When LaCu3As2 in P-3m1 (on the lattice of LaCu3P2) is calculated with r2SCAN meta-GGA, the density of states within about 0.2 eV of the Fermi energy is 0.076 states/eV per atom.
When ordered Pd₄Se₀.₅S₀.₅ in P-4, No. 81 (uniaxial strain ∥ [100]: +0.8%) is calculated with r2SCAN meta-GGA, the unit-cell parameter c is 5.638 Å, the crystallographic density Dx is 10.36 g/cc, the avg. NN distance rNN is 2.411 Å, the smallest first-neighbour distance of selenium is 2.458 Å, the largest Se–ligand distance in the first coordination shell is 2.540 Å and the avg. transverse strain εT is -0.291 %.
We ran HSE06+D3(BJ) on C₆H₂B₂Cl₂Se₄ in P-1, No. 2 (biaxial ε∥ = -1%, (001) plane) and found that its electron band mass is 1.17 m₀.
When NaNCO in R3m, No. 160 is calculated with DFT (PBEsol), the a is 3.608 Å, the unit-cell parameter c is 15.10 Å, the crystallographic density Dx is 1.902 g/cc and the avg. NN distance rNN is 1.511 Å. In the lab, it shows a = 3.576, c = 15.1 Å and a density of 1.937 g/cm³ (F5_1 type).
We ran PET-OMat-S (machine-learned potential) on La₂Ni₄GaAl₃ in P-4m2, No. 115 and found that its elastic constant C11 is 134.5 GPa, its elastic constant C12 is 51.76 GPa, its elastic constant C13 is 86.04 GPa, its elastic constant C33 is 113.2 GPa and its elastic constant C44 is -290.7 GPa.
When CO2 in P42/mnm (at 1 GPa) is calculated with rVV10, the computed VBM–CBM gap is 6.3 eV.
We ran DD-r²SCANH on C₈H₆I₄ in P-1, No. 2 (at 1.5 GPa) and found that its computed smallest valence-to-conduction band gap at the same k-point is 4.002 eV.
When C₂N₄O₄S₃ in C2/c, No. 15 (at 4.5 GPa) is calculated with HSE06+D3(BJ), the volume is 13 A^3/atom. In experiments on C2N4O4S3 (C2/c) at ambient pressure, the volume is 15.61 Å³/atom (293 K, diffraction).
When C14H14Cl2ZnN2O in P-1 is calculated with r²SCAN+D3(BJ), the volume is 11 A^3/atom. Experiment gives it a volume of 11.29 Å³/atom (293 K, diffraction).
We ran DFT-LDA on AgCu₇ in P-6m2, No. 187 (remark: doubtful: it includes the strain energy of another functional's geometry) and found that its formation energy from the elements is 0.3 eV atom⁻¹.
We ran LAK on TlIBr₆ in P-1, No. 2 (remark: doubtful: it includes the strain energy of another functional's geometry) and found that its formation energy from the elements is -0.5 eV atom⁻¹.
We ran PET-OMat-S+D3(BJ) (machine-learned potential) on Li₂SiSe₃ in Cc, No. 9 and found that its Hill shear modulus is 13.01 GPa, its VRH Young's modulus is 34.65 GPa, its ν_VRH is 0.332, its isotropic aggregate VP is 3.829 km s⁻¹, its transverse sound velocity vt of the polycrystalline aggregate is 1.919 km s⁻¹ and its Debye temperature (elastic) is 229.2 K.